Calculated properties

tetragonal barium iron niobate (Ba2FeNbO6) (space group P4/mmm)
functional: SCAN
remark: not the ground state
DOS within ~0.2 eV of EF: 0.135 states/eV per atom
near-EF spin polarization: -47.39 %
maximum local spin moment: 4.002 μ_B

tetragonal LaMn2Si2 (space group I4/mmm)
functional: DFT-PBEsol
DOS within ~0.2 eV of EF: 0.617 states/eV per atom
near-EF spin polarization: -15.99 %
maximum local spin moment: 2.002 μ_B
expt.: ordered moment 2.74 μB (for Mn, 4.2 K, neutron powder diffraction)

rhombohedral V3Sb2 (space group R-3m)
functional: r2SCAN+rVV10
DOS within ~0.2 eV of EF: 0.799 states/eV per atom

hexagonal InAlTe3 (space group P63/mmc)
functional: PBE+SOC
remark: doubtful
DOS within ~0.2 eV of EF: 0.126 states/eV per atom

cubic RuTi (space group Pm-3m), at the lattice parameters of RuAl
functional: DFT-PBEsol
DOS within ~0.2 eV of EF: 0.254 states/eV per atom
average electron speed at the Fermi level: 7.834 10⁵ m/s
G_VRH: 140.7 GPa
isotropic Young's modulus in the Voigt–Reuss–Hill (VRH) scheme: 366.3 GPa
elastic modulus C11: 555.0 GPa
elastic modulus C12: 185.0 GPa

TaRuIrCo (space group Pmmm), -1.6% uniaxial strain along [100]
functional: DFT (r2SCAN)
DOS within ~0.2 eV of EF: 0.824 states/eV per atom
average electron speed at the Fermi level: 3.902 10⁵ m/s
E_strain: 2.646 meV per atom
σ_uniaxial (tensile > 0): -3.776 GPa

tetragonal Ni3AuIn2 (space group I4mm)
functional: DFT-PBE
DOS within ~0.2 eV of EF: 0.662 states/eV per atom

cubic tellurium (Te) (space group Pm-3m), shear strain of +2.25% between the [100] and [001] directions
functional: DFT-PBE
DOS within ~0.2 eV of EF: 0.586 states/eV per atom
average electron speed at the Fermi level: 15.44 10⁵ m/s
E_strain: 0.184 meV per atom
shear stress τ: 0.103 GPa

trigonal CuZn2O3 (space group P3m1)
functional: DFT-PBEsol
DOS within ~0.2 eV of EF: 0.477 states/eV per atom

cubic Bi3AlN4 (space group P-43m), at the lattice parameters of Y3AlN4
functional: DFT-PBE
DOS within ~0.2 eV of EF: 0.408 states/eV per atom

Zr3TaAl2C2 (space group P3m1)
functional: DFT (r2SCAN)
DOS within ~0.2 eV of EF: 0.344 states/eV per atom

orthorhombic MoRh (space group Cmmm), at the lattice parameters of MoAg
functional: DFT-PBEsol
DOS within ~0.2 eV of EF: 1.333 states/eV per atom
average electron speed at the Fermi level: 4.113 10⁵ m/s

SnAs2Se2Te2, sheet, on the lattice of SnSb2Se2Te2
functional: DFT (LDA)
remark: doubtful
DOS within ~0.2 eV of EF: 0.112 states/eV per atom

hexagonal AlHfGeN (space group P-6m2), under an applied pressure of 1.5 GPa
functional: DFT-PBE
DOS within ~0.2 eV of EF: 0.212 states/eV per atom

HfSnSe3Te (space group Cm), +2% biaxial strain in the (100) plane
functional: DFT (LDA)
DOS within ~0.2 eV of EF: 0.397 states/eV per atom

orthorhombic ordered HfGa0.75Al0.25 (space group Pmmm)
functional: DFT-PBEsol
DOS within ~0.2 eV of EF: 0.701 states/eV per atom

tetragonal Ag2NiGeTe4 (space group I-42m)
functional: WC
DOS within ~0.2 eV of EF: 0.782 states/eV per atom

rhombohedral Sn2GeC2 (space group R3m)
functional: DFT-PBE
DOS within ~0.2 eV of EF: 0.256 states/eV per atom

hexagonal palladium silicide (Pd2Si) (space group P63/mmc), under an applied pressure of 6 GPa
functional: DFT (LDA)
DOS within ~0.2 eV of EF: 0.455 states/eV per atom

tetragonal TaNiGe2 (space group I4/mmm)
functional: DFT-PBE
DOS within ~0.2 eV of EF: 0.908 states/eV per atom
average electron speed at the Fermi level: 2.657 10⁵ m/s

TaNbMo2Se8, nanosheet, in-plane uniaxial ε = +1.5%, ⊥ shortest lattice translation, other dimensions kept constant
functional: DFT-PBE
DOS within ~0.2 eV of EF: 0.585 states/eV per atom
E_strain: 2.254 meV per atom
uniaxial membrane stress (negative in compression): 1.386 N/m

Ti3VSi4 (space group Pm)
functional: DFT (LDA)
DOS within ~0.2 eV of EF: 0.541 states/eV per atom

monoclinic Pt2Ir2SiGe3 (space group Pm)
functional: DFT-PBEsol
DOS within ~0.2 eV of EF: 0.148 states/eV per atom

α-AuTi3 (space group Pm-3m)
functional: DFT (LDA)
DOS within ~0.2 eV of EF: 1.588 states/eV per atom